Simulation summary

Crystal, Symmetry, Theory, Computed direct band gap with SOC [eV], measured
TeSe₂O₆, R3, r2SCAN+rVV10, 1.34, -
Bi₁₀O₁₂(SeO₄)₃, C2, r²SCAN, 2.89, -
RbLaW₂O₈, C2/m, r²SCAN, 4.09, -
NaTeF₅, Pnma, r²SCAN, 5.84, -
Ca₃SbAs, Pmmn, r2SCAN+rVV10, 0.97, -
Sn(SCN)F, Pnma, r2SCAN+rVV10, 3.16, -
Sr2PbO4, Pbam, r²SCAN, 2.06, "band gap 1.75 eV (orthorhombic Pbam, powder, 300 K, UV-Vis diffuse reflectance)"
Li₂PtO₃, C2/m, r²SCAN, 2.39, band gap 2.3 eV (UV-visible reflectance)
YBi₂O₄Br, P4/mmm, r²SCAN, 2.06, -
PbBiO(PO4), P-1, r²SCAN, 3.69, -
TaO(PO₄), Pnma, r²SCAN, 3.50, -
Ag₄HfTe₄, I4̄2m, r2SCAN+rVV10, 1.93, -
TeSe₂, R3̄m, r2SCAN+rVV10, 0.10, -
TlPt₂Se₃, P3̄m1, r²SCAN, 0.75, -
MgCdTeSe, Cc, r2SCAN+rVV10, 1.81, -
Ba4InTaO8, Cmmm, r²SCAN, 3.97, -
BaGaAlTe₄, P4/nbm, r2SCAN+rVV10, 1.05, -
Rb₂Al₂Sb₂O₇, P3̄m1, r²SCAN, 4.08, -